Calculated properties

triclinic C6H10N22O4 (#2) (at a pressure of 1.5 GPa) was studied in HSE06+D3(BJ), where its theoretical lowest direct bandgap equals 3.981 eV. In2O3 (Pnma) was studied in r²SCANh, where its theoretical lowest direct bandgap equals 1.587 eV. Experimentally, In2O3 (Ia-3) has a band gap of 2.93 eV (single crystal, photoelectron spectroscopy). Within DD-r²SCANH, monoclinic BeCuGaTe3 (#9) is found to have a theoretical lowest direct bandgap of 1.790 eV. Within rev-vdW-DF2, CH3SiNO (Pnma) (+2% biaxial strain in the (001) plane) is found to have a theoretical lowest direct bandgap of 5.972 eV.